Q: What does DFT-PBEsol give for indium at the germanium position in monoclinic GeO4Zr in #15 (1 of 4 replaced) (remark: doubtful: it relaxed to a cell whose proportions differ from the given one's by over 8%)?
A: The total spin magnetic moment of the cell is 1 μ_B and the largest single-site spin moment (m_max) is 0.087 μ_B.

Task: estimate the DFT (r2SCAN) result for Nb substituting for Pt in PtTe2 in P-3m1 (11.1% Nb).
Answer: electronic DOS in a window of about ±0.4 eV centered on the Fermi energy 0.375 states/eV per atom

Task: estimate the HISS+SOC result for a (110)-oriented orthorhombic O3PtSr surface in #63 (9.2 Å thin film).
Answer: conduction band minimum below the vacuum level 3.76 eV

Task: estimate the PET-OMat-S (machine-learned potential) result for orthorhombic Co6CuPd in #25.
Answer: ΔH_mix relative to Co3Cu (P-6m2) and Co3Pd (P-6m2) -12.76 meV atom⁻¹

Measurements on AgAlO2 (P63/mmc) find a volume of 11.09 Å³/atom (diffraction).
Task: estimate the r²SCAN+D4 result for delafossite AgAlO2 in #166.
Answer: volume per atom 10.9 Å3/atom

Experiment gives CoSe2 (phase not stated) a formation enthalpy of -118.4 kJ/mol (298.15 K, direct synthesis calorimetry).
Task: estimate the hybrid DFT (HSE06) result for monoclinic CoSe2 in #12 (remark: doubtful: it includes the strain energy of another functional's geometry).
Answer: heat of formation -0.29 eV/atom

Task: estimate the hybrid DFT (HSE06) result for aluminum at the tin position (site 6 of 7) in orthorhombic Ge2Si5Sn7 in #44 (1 of 14 replaced) (remark: doubtful: it includes the strain energy of another functional's geometry).
Answer: energy of substitution 0.00 eV

Q: What does r²SCAN+rVV10 give for the neutral palladium vacancy (4-fold site) in monoclinic AgAuO4Pd2 in #10 (relative to the pure elements, supercell of 24 atoms)?
A: The energy of formation is 2.75 eV.

Q: What does DFT (r2SCAN) give for a (0001)-oriented hexagonal MoNi3Pt3 surface in #176 (10.7 Å thin film)?
A: The surface formation energy is 1.93 J/m2.

Task: estimate the r²SCAN+D4 result for a (11-20)-oriented trigonal AsHg2K2Sb surface in #156 (4.7 Å thin film).
Answer: IP 3.40 eV

Task: estimate the hybrid DFT (HSE06) result for the neutral sulfur vacancy (site 2 of 3) in orthorhombic Ba2HgS3 in #62 (48 atoms/cell).
Answer: computed widest band gap in the vicinity of the Fermi level 1.928 eV and computed energy of the lowest unoccupied state relative to the highest occupied state 1.928 eV

Q: What does r²SCAN+rVV10 give for a neutral aluminum-on-iron antisite defect (next to 1 Al, 9 Fe and 4 Ga) in monoclinic AlFe6Ga2 in #12 (27 atoms/cell)?
A: The electronic DOS in a window of about ±0.4 eV centered on the Fermi energy is 0.410 states/eV per atom, the spin polarization near the Fermi level is -35.86 %, the total spin magnetic moment of the cell is 42.02 μ_B and the largest single-site spin moment (m_max) is 2.738 μ_B.

Q: What does DFT-PBEsol give for a neutral gold-on-iridium antisite defect in orthorhombic AuIn4IrSr2 in #38 (relative to the pure elements, supercell of 32 atoms)?
A: The energy of formation is -0.65 eV.

Q: What does DFT (LDA) give for the neutral lithium interstitial in trigonal Al4GaIn3N8 in #156 (relative to the pure elements, supercell of 48 atoms) (remark: doubtful: it includes the strain energy of another functional's geometry)?
A: The energy of formation is 1.19 eV.

Task: estimate the DFT-PBEsol result for platinum at the cobalt position (next to 9 Co and 3 Mo) in hexagonal Co5Mo in #189 (1 of 30 replaced).
Answer: electronic DOS in a window of about ±0.4 eV centered on the Fermi energy 1.197 states/eV per atom, spin polarization near the Fermi level -15.00 % and largest single-site spin moment (m_max) 0.947 μ_B

Task: estimate the AM05 result for manganese at the lithium position (site 1 of 3) in rhombohedral Li7O6Ta in #146 (1 of 14 replaced).
Answer: total spin magnetic moment of the cell 4 μ_B and largest single-site spin moment (m_max) 4.209 μ_B

Q: What does DFT-PBEsol give for a (101)-oriented tetragonal CuHfP2 surface in #129 (9.9 Å thin film)?
A: The surface formation energy is 1.46 J/m2.

Q: What does DFT (r2SCAN) give for TaTi2SnS8 in C2/m?
A: The electronic DOS in a window of about ±0.4 eV centered on the Fermi energy is 0.357 states/eV per atom.

Task: estimate the DFT-PBEsol result for a neutral C interstitial in Ba6RhSb2 in P31m (27-atom cell).
Answer: maximum host-atom displacement 0.613 Å

Task: estimate the DFT (r2SCAN) result for magnesium at the scandium position in rhombohedral AlMn3Sc2 in #166 (1 of 8 replaced).
Answer: energy of substitution 0.95 eV

Q: What does DFT (r2SCAN) give for the (100) surface of Ca2MgPd2 in Immm (4.3 Å film)?
A: The nearest-neighbor distance averaged over all atoms is 2.684 Å, the height difference between the highest and lowest nuclei in the film is 3.324 Å and the minimum nearest-neighbour distance is 2.525 Å.

Task: estimate the DFT (r2SCAN) result for hexagonal Pt2Si3 in #194.
Answer: electronic DOS in a window of about ±0.4 eV centered on the Fermi energy 0.234 states/eV per atom

Task: estimate the MS-PBEl result for a (010)-oriented orthorhombic Mg2SiZn surface in #38 (5.8 Å thin film).
Answer: work function 4.03 eV

Task: estimate the HISS result for a (110)-oriented monoclinic Cu2S3Zr surface in #12 (10.9 Å thin film).
Answer: computed band gap 2.08 eV